{"compound": "alpha-elemental boron", "system": "+3% uniaxial strain along [1-100], other dimensions held", "method": "PBEsol", "min. optical phonon freq. at Γ (imag. as negative) [cm⁻¹]": 483.4, "average ε_∞": 9.507, "directionally averaged long-wavelength refractive index": 3.083, "lab value": "unstrained B (beta-rhombohedral, R-3m): electronic permittivity 8.4 (polycrystal, short-wavelength side of the 21 um absorption band); unstrained B (β-rhombohedral, R-3m): refractive index 3.3 (at 500 nm)"}
{"compound": "SrPbHf₂O₆", "space_group": "I4̄2m", "method": "SevenNet-l3i5 (machine-learned potential)", "min. optical phonon freq. at Γ (imag. as negative) [cm⁻¹]": -78.15}
{"compound": "HfTiB4", "space_group": "P6/mmm", "system": "+1.2% uniaxial strain along [0001]", "method": "r²SCAN", "min. optical phonon freq. at Γ (imag. as negative) [cm⁻¹]": 218.8}
{"compound": "Li6CTe", "space_group": "P-6m2", "method": "PET-OMat-S (machine-learned potential)", "min. optical phonon freq. at Γ (imag. as negative) [cm⁻¹]": -95.39}
{"compound": "HfTiNi₂Sn₂", "space_group": "Pmn2₁", "system": "+3% biaxial strain in the (100) plane", "method": "PBE", "min. optical phonon freq. at Γ (imag. as negative) [cm⁻¹]": 74.33}
{"compound": "BiIn₂GaO₆", "space_group": "R3", "method": "PBE", "min. optical phonon freq. at Γ (imag. as negative) [cm⁻¹]": 99.88}
{"compound": "In₄Te₂SeS", "space_group": "P3m1", "method": "PET-OMat-S+D3(BJ) (machine-learned potential)", "min. optical phonon freq. at Γ (imag. as negative) [cm⁻¹]": 19.32}
{"compound": "Ga2AlPAs2", "space_group": "Imm2", "method": "PET-OMat-S+D3(BJ) (machine-learned potential)", "min. optical phonon freq. at Γ (imag. as negative) [cm⁻¹]": 71.98}
{"compound": "TaWAl₆", "space_group": "P4/mmm", "method": "r²SCAN", "min. optical phonon freq. at Γ (imag. as negative) [cm⁻¹]": 108.4}
{"compound": "MgZnSn₂O₆", "space_group": "R3", "method": "LDA", "min. optical phonon freq. at Γ (imag. as negative) [cm⁻¹]": 135.5, "average ε_∞": 4.220, "directionally averaged long-wavelength refractive index": 2.054, "birefringence (n_e − n_o)": -0.078}
{"compound": "CuAu-ordered copper indium selenide", "method": "PBE", "min. optical phonon freq. at Γ (imag. as negative) [cm⁻¹]": 52.33}
{"compound": "LiPSe2", "space_group": "P4/mmm", "method": "PBE", "min. optical phonon freq. at Γ (imag. as negative) [cm⁻¹]": -354.8}
{"compound": "germanium", "space_group": "I4/mmm", "method": "SevenNet-0 (machine-learned potential)", "min. optical phonon freq. at Γ (imag. as negative) [cm⁻¹]": 64.90}
{"compound": "HgTiPt2", "space_group": "Fm-3m", "method": "r²SCAN", "min. optical phonon freq. at Γ (imag. as negative) [cm⁻¹]": 70.44}
{"compound": "cesium cadmium tribromide", "space_group": "P6₃/mmc", "method": "PBE", "min. optical phonon freq. at Γ (imag. as negative) [cm⁻¹]": 17.36, "average ε_∞": 3.261, "directionally averaged long-wavelength refractive index": 1.806, "birefringence (n_e − n_o)": 0.071, "lab value": "refractive index 1.76 (at 1000 nm, quoted in a review table)"}
{"compound": "WMoTe₄", "space_group": "Pmma", "system": "-1% uniaxial strain along [001]", "method": "rVV10", "min. optical phonon freq. at Γ (imag. as negative) [cm⁻¹]": 21.68}
{"compound": "Al4P3As", "space_group": "P-4m2", "method": "r²SCAN", "min. optical phonon freq. at Γ (imag. as negative) [cm⁻¹]": 103.4}
{"compound": "Al₅P₄As", "space_group": "R3m", "method": "PBE", "min. optical phonon freq. at Γ (imag. as negative) [cm⁻¹]": 63.00, "average ε_∞": 8.372}
{"compound": "α′-Ag3In", "space_group": "Pm-3m", "method": "r²SCAN", "min. optical phonon freq. at Γ (imag. as negative) [cm⁻¹]": 90.13}
{"compound": "cubic perovskite potassium metaniobate", "system": "+1% biaxial strain in the (001) plane", "method": "PET-MAD-S 1.6+D3(BJ) (machine-learned potential)", "min. optical phonon freq. at Γ (imag. as negative) [cm⁻¹]": -239.3}
{"compound": "α-calcium difluoride", "system": "-3% biaxial strain in the (001) plane", "method": "PBEsol", "min. optical phonon freq. at Γ (imag. as negative) [cm⁻¹]": 280.6, "average ε_∞": 2.344, "lab value": "unstrained CaF2 (fluorite, Fm-3m): electronic permittivity 2.05 (300 K, FT-IR reflectivity and transmittance with Lorentz fit)"}
{"compound": "dilithium oxide", "space_group": "Fm3̄m", "system": "+3.6% biaxial strain in the (001) plane, other dimensions held", "method": "PBEsol", "min. optical phonon freq. at Γ (imag. as negative) [cm⁻¹]": 386.7, "average ε_∞": 2.957, "directionally averaged long-wavelength refractive index": 1.720, "birefringence (n_e − n_o)": 0.006, "lab value": "unstrained Li2O (Fm-3m): electronic permittivity 2.68 (infrared reflectivity); unstrained Li2O (cubic, Fm-3m): refractive index 1.644 (at 589 nm, 298 K)"}
{"compound": "B2 ScAl", "system": "-1.2% biaxial strain in the (001) plane", "method": "PBEsol", "remark": "doubtful: differences from other cells or methods may come from unequal k-meshes, smearings or other settings", "min. optical phonon freq. at Γ (imag. as negative) [cm⁻¹]": 291.8}
{"compound": "InYO₃", "space_group": "P3m1", "method": "MACE-MPA-0+D3(BJ) (machine-learned potential)", "min. optical phonon freq. at Γ (imag. as negative) [cm⁻¹]": 111.0}